{"compound": "ScTiCu4ZnAl", "space_group": "P4/mmm", "method": "PET-OMAD-S (machine-learned potential)", "cell volume per atom [A^3/atom]": 13.6}
{"compound": "orthorhombic Hf2Zr2CN3", "space_group": "Pmmm, #47", "method": "DFT (LDA)", "cell volume per atom [A^3/atom]": 11.6}
{"compound": "1T-TiS2", "system": "uniaxially strained by -1% along [11-20]", "measured": "unstrained TiS2 (P-3m1): volume 19.14 Å³/atom (diffraction)", "method": "r2SCAN+rVV10", "cell volume per atom [A^3/atom]": 19.1}
{"compound": "Au4Ag2ZnCd", "space_group": "I4/mmm", "method": "DFT-PBEsol", "cell volume per atom [A^3/atom]": 16.8}
{"compound": "tetragonal MnGaGe", "space_group": "P4/nmm, #129", "method": "AM05", "cell volume per atom [A^3/atom]": 14.4}
{"compound": "AlGaSe5", "space_group": "I-4", "system": "at 1 GPa", "method": "MS0", "cell volume per atom [A^3/atom]": 24.7}
{"compound": "Mg3Zn3S2Te4", "space_group": "P1", "method": "r2SCAN+rVV10", "cell volume per atom [A^3/atom]": 27.1}
{"compound": "monoclinic Y2ScAlO6", "space_group": "C2/m, #12", "method": "hybrid DFT (HSE06)", "cell volume per atom [A^3/atom]": 11.2}
{"compound": "monoclinic ordered Al0.25Ga0.75Se", "space_group": "C2, #5", "method": "r2SCAN+D4", "cell volume per atom [A^3/atom]": 23.7}
{"compound": "YAgCu", "space_group": "I4mm", "method": "HSE12s", "cell volume per atom [A^3/atom]": 20.1}
{"compound": "tetragonal RhZn2Al", "space_group": "I-4m2, #119", "method": "hybrid DFT (HSE06)", "cell volume per atom [A^3/atom]": 13.8}
{"compound": "rhombohedral MoPd3Se8", "space_group": "R-3, #148", "method": "hybrid DFT (HSE06)", "cell volume per atom [A^3/atom]": 19.5}
{"compound": "tetragonal TaCu2", "space_group": "I4/mmm, #139", "method": "BEEF-vdW", "cell volume per atom [A^3/atom]": 14.3}
{"compound": "trigonal Cd2Cu4S3Se3", "space_group": "P3m1, #156", "method": "PET-MAD-S 1.6 (machine-learned potential)", "cell volume per atom [A^3/atom]": 20.9}
{"compound": "cubic TiRuCu4", "space_group": "F-43m, #216", "method": "DFT-PBEsol", "cell volume per atom [A^3/atom]": 12.3}
{"compound": "monoclinic SrCuLaSe3", "space_group": "P2_1/m, #11", "method": "DFT-PBEsol", "cell volume per atom [A^3/atom]": 26.5}